DFT results

KHgCl3 (Pm-3m) by PET-OMAD-S (machine-learned potential) → longitudinal speed of sound in a polycrystal 3.396 km/s, transverse speed of sound in a polycrystal 1.538 km/s, elastic Debye temperature 169.2 K
CaLaNa3Se4 (P-43m, No. 215) by SevenNet-l3i5 (machine-learned potential) → longitudinal speed of sound in a polycrystal 3.982 km/s, transverse speed of sound in a polycrystal 1.793 km/s, elastic Debye temperature 187.9 K
TaW (Cmmm, No. 65) by CHGNet 0.3.0 (machine-learned potential) (remark: without LO-TO splitting) → highest zone-center phonon frequency 88 cm-1
zincblende CGe (F-43m, No. 216), (001) in-plane biaxial strain of -1% by GFN1-xTB (tight binding) → energy relative to the unstrained cell 2.271 meV/atom, mean in-plane stress, positive in tension -2.970 GPa
AgBiBr6Cs2 double perovskite, ε_[111] = -1.5%, uniaxial by DFT (PBEsol) → lattice constant a 11.18 Å, density 5.057 g/cm³, mean distance to the nearest neighbour 2.992 Å, shortest distance from Bi to its first shell of neighbours 2.839 Å, longest distance from Bi to its first shell of neighbours 2.839 Å, mean transverse strain 0.565 %; vs observed: unstrained AgBiBr6Cs2 (Fm-3m): a = 11.29 Å (293 K, powder X-ray diffraction)
O2Ti (P6_222, No. 180) by r2SCAN meta-GGA → volume 20 Å³/atom; vs observed: O2Ti (P42/mnm): volume 10.39 Å³/atom (diffraction)
LuO3Y (P3m1, No. 156) by DFT (PBEsol) → volume 13 Å³/atom
β-N4Si3, ε_[0001] = -1.5%, uniaxial by SevenNet-l3i5 (machine-learned potential) → volume 11 Å³/atom; vs observed: unstrained N4Si3 (P63/m): volume 10.39 Å³/atom (150 K, diffraction)
GeS (P63mc) by PBE0 → calculated smallest direct gap 2.695 eV; vs observed: GeS (Pnma): smallest direct gap 1.6 eV (single crystal, room-temperature absorption)
Ge3N2P2 (P2_1/m, No. 11) by DFT (PBEsol) → lattice constant a 8.024 Å, lattice constant b 3.592 Å, lattice constant c 8.983 Å, density 4.369 g/cm³, mean distance to the nearest neighbour 1.995 Å, β of the conventional cell 115.3 °
GaN by DFT (PBE) → volume 12 Å³/atom; vs observed: volume 11.52 Å³/atom (diffraction)
BiO4Sb (Cmmm, No. 65), pressure: 8 GPa by DFT (PBE) → lattice constant a 7.090 Å, lattice constant b 7.254 Å, lattice constant c 3.277 Å, density 7.779 g/cm³, mean distance to the nearest neighbour 2.048 Å, shortest distance from O to its first shell of neighbours 1.947 Å